{"formula": "Y2NP", "sg": "R-3m", "case": "+1.6% uniaxial strain along [1-100]", "xc": "DFT-PBEsol", "DOS within ~0.2 eV of EF [states/eV per atom]": 0.131, "energy relative to the unstrained structure [meV/atom]": 2.039, "longitudinal stress in uniaxial tension (+) or compression (−) [GPa]": 2.317}
{"formula": "Sb2Se2Te", "sg": "R-3m", "case": "+2% biaxial strain in the (0001) plane", "xc": "PET-OMat-S+D3(BJ) (machine-learned potential)", "V/N [Å^3/atom]": 28.3, "measured": "unstrained Sb2Se2Te (R3m): volume 28.79 Å³/atom (diffraction)"}
{"formula": "Nb2Mo2Se7Te", "sg": "P3m1", "xc": "GFN1-xTB (tight binding)", "DOS within ~0.4 eV of EF [states/eV per atom]": 0.547}
{"formula": "monoclinic PdNi3Si4", "sg": "No. 6", "case": "+3.6% [001] uniaxial strain, lateral dimensions fixed", "xc": "DFT-r2SCAN", "remark": "doubtful", "energy relative to the unstrained structure [meV/atom]": 12.01}
{"formula": "rhombohedral ZrSiC2", "sg": "No. 160", "xc": "DFT-PBEsol", "calculated bandgap [eV]": 0.94}
{"formula": "hexagonal HfMn6Sn4Ge2", "sg": "No. 191", "xc": "PET-OMat-S (machine-learned potential)", "V/N [Å^3/atom]": 16.1}
{"formula": "tetragonal niobium monophosphide (NbP)", "sg": "No. 109", "case": "(110) in-plane biaxial strain of +1.5%", "xc": "DFT-PBEsol", "V/N [Å^3/atom]": 16.0}
{"formula": "hexagonal yttrium monotelluride (YTe)", "sg": "No. 187", "xc": "SCAN", "V/N [Å^3/atom]": 29.5, "measured": "YTe (Fm-3m): volume 28.30 Å³/atom (diffraction)"}
{"formula": "tetragonal Ga5P2As2Sb", "sg": "No. 119", "xc": "DFT-PBEsol", "calculated lowest direct band-gap energy E_dir [eV]": 0.474}
{"formula": "monoclinic Ta4WHf2C7", "sg": "No. 8", "xc": "DFT-r2SCAN", "V/N [Å^3/atom]": 11.4}
{"formula": "rhombohedral InGaSSe", "sg": "No. 160", "case": "uniaxial strain ∥ [11-20]: -1.5%", "xc": "r2SCAN+rVV10", "electron effective mass m* [m0]": 0.16}
{"formula": "MoSeTe", "case": "sheet", "xc": "DFT-PBEsol", "remark": "doubtful", "electron affinity [eV]": 4.66}